Calculations on trigonal As₂CsPTh₂ (P-3m1, No. 164) (temperature: 300) with r2SCAN+rVV10 yield a κL,c(300 K) from DFT (r2SCAN) + phonon BTE of 1.77 W/(m·K).
With r²SCAN, we obtain for MgTlAs (P21/m) (temperature: 300) a κL,c(300 K) from DFT (r2SCAN) + phonon BTE of 0.81 W/(m·K).
Calculations on MgMoN2 (P-6m2) (temperature: 300) with r²SCAN yield a κL,c(300 K) from DFT (r2SCAN) + phonon BTE of 23.29 W/(m·K).
With r²SCAN, we obtain for stannite-type Cu₂S₄SnZn (temperature: 300) a κL,c(300 K) from DFT (r2SCAN) + phonon BTE of 9.48 W/(m·K). In the lab, it shows a thermal conductivity of 3 W/(m K) (300 K, measured total conductivity of a poor electrical conductor).
With r2SCAN+rVV10, we obtain for Cu2MoTe4 (I-42m) (temperature: 300) a κL,c(300 K) from DFT (r2SCAN) + phonon BTE of 1.32 W/(m·K).
Calculations on orthorhombic ordered CdTe₀.₅S₀.₅ (Pmc2₁, No. 26) (temperature: 300) with r²SCAN yield a κL,c(300 K) from DFT (r2SCAN) + phonon BTE of 3.26 W/(m·K).
Calculations on rhombohedral ordered Mg₀.₅Hg₀.₅Te (R3m, No. 160) (temperature: 300) with r2SCAN+rVV10 yield a κL,c(300 K) from DFT (r2SCAN) + phonon BTE of 1.04 W/(m·K).
With r²SCAN, we obtain for Zr3Au4Sn4 (I-42m) (temperature: 300) a κL,c(300 K) from DFT (r2SCAN) + phonon BTE of 6.16 W/(m·K).
Calculations on chalcopyrite In₀.₅Ga₀.₅As (temperature: 300) with r2SCAN+rVV10 yield a κL,c(300 K) from DFT (r2SCAN) + phonon BTE of 15.42 W/(m·K). Measurements on In0.5Ga0.5As (alloy, F-43m) find a thermal conductivity of 0.05 W/(cm K) (polycrystal, lattice part, minimum of the alloy series).